Simulation summary

Cd3S2Se in P3m1 | DFT (PBEsol) (remark: doubtful) | static k value: 11
rock-salt BaS in Fm-3m | DFT-LDA | static k value: 14 [expt.: static permittivity 11.3]
ZrSn₂N₄ in R3m, rhombohedral | DFT (PBEsol) (remark: doubtful) | static k value: 24
Hf3GeO8 in P-43m | DFT (r2SCAN) (remark: doubtful: two programs disagree under PBEsol) | static k value: 20
CeO2 in P42/mnm | DFT (PBEsol) | static k value: 25 [expt.: CeO2 (Fm-3m): static permittivity 26 (bulk)]
2H delafossite copper aluminum oxide | PBEsol+D3(BJ) | static k value: 10 [expt.: CuAlO2 (R-3m): static permittivity 5.5 (single crystal, along c, polarized infrared reflectance)]
HgInGaTe4 in I-4 | DFT (PBE) (remark: doubtful) | static k value: 16
tetragonal hafnium oxide | DFT (PBEsol) (remark: doubtful) | static k value: 61 [expt.: HfO2 (phase not stated): static permittivity 25 (298 K)]
ordered Hf₀.₅Ti₀.₅Cl₄ in P2, monoclinic, [001] axis strained uniaxially by +3% | PBE+D3(BJ) | static k value: 6
tin dioxide in P3₁21, trigonal | DFT (PBEsol) | static k value: 8 [expt.: SnO2 (cassiterite, P42/mnm): static permittivity 14 (natural mineral grains)]
K2NiF4-type dicalcium silicate in I4/mmm, tetragonal | DFT (PBEsol) | static k value: 16
MgZn3S4 in P3m1 | DFT (PBEsol) | static k value: 8